{"formula": "monoclinic Mg₄Ni₆Ge₂O₁₂(AsO₄)", "sg": "Cm, monoclinic", "xc": "r²SCAN", "volume [Å³ per atom]": 9.9}
{"formula": "triclinic Ti₄V₂O₁₁", "sg": "P1̄, triclinic", "xc": "r2SCAN+U", "volume [Å³ per atom]": 10.5}
{"formula": "orthorhombic KNaCaSiS₄", "sg": "P2₁2₁2, orthorhombic", "xc": "HSE", "volume [Å³ per atom]": 23.5}
{"formula": "monoclinic SbTe₄", "sg": "C2/m, monoclinic", "xc": "rev-vdW-DF2", "volume [Å³ per atom]": 32.4}
{"formula": "ScSbO3", "sg": "Pnma", "xc": "r²SCAN", "volume [Å³ per atom]": 12.8}
{"formula": "tetragonal ZrNb₃Zn", "sg": "P4mm, tetragonal", "xc": "r²SCAN", "volume [Å³ per atom]": 18.2}
{"formula": "Heusler Rh2MnSn", "sg": "Fm-3m", "xc": "r²SCAN", "volume [Å³ per atom]": 15.3, "measured": "volume = 15.27 Å³/atom (diffraction)"}
{"formula": "monoclinic Ti₃TaFe₂NiIrAs₄", "sg": "Cm, monoclinic", "xc": "r²SCAN", "volume [Å³ per atom]": 15.4}
{"formula": "rhombohedral thallium arsenic selenide (Tl₃AsSe₃)", "sg": "R3m, rhombohedral", "xc": "r2SCAN+rVV10", "volume [Å³ per atom]": 28.8, "measured": "volume = 28.50 Å³/atom (diffraction)"}
{"formula": "Ti5Ge3", "sg": "P63/mcm", "xc": "r²SCAN", "volume [Å³ per atom]": 16.0, "measured": "volume = 16.06 Å³/atom (diffraction)"}
{"formula": "tetragonal K₂ZnGeSe₄", "sg": "I4̄2m, tetragonal", "xc": "r²SCAN", "volume [Å³ per atom]": 26.4}
{"formula": "In2Ti2O7", "sg": "Fd-3m", "xc": "r2SCANh", "volume [Å³ per atom]": 11.1}